Simulation summary

crystal & space group & case & experimental value & functional & remark & result \\
\hline
Ge$_{2}$HfO$_{8}$Zr & I$\bar{4}$ & - & - & DFT-LDA & doubtful & direction-averaged hole mass m$_{h}$ (harmonic mean) 3.382 m_0 \\
GeSiSn$_{2}$ & P3m1 & As atom occupying a Sn lattice site (As$_{Sn}$) (site 3 of 4), site fraction 1/16 & - & DFT (PBEsol) & - & DOS within ~0.4 eV of E$_{F}$ 0.174 states/eV per atom \\
AlCOSc & R$\bar{3}$m & - & a = 3.26, c = 30.116 Å (293 K, diffraction) & r2SCAN meta-GGA & - & unit-cell parameter a 3.274 Å; c 30.11 Å \\
Fe4Ni & I4/m & (110) surface, 13.3 Å film & - & DFT (PBEsol) & - & mean distance to the closest neighbouring atom 2.409 Å; vertical distance between the film's topmost and bottommost nuclei 12.24 Å; shortest interatomic distance d$_{min}$ 2.386 Å \\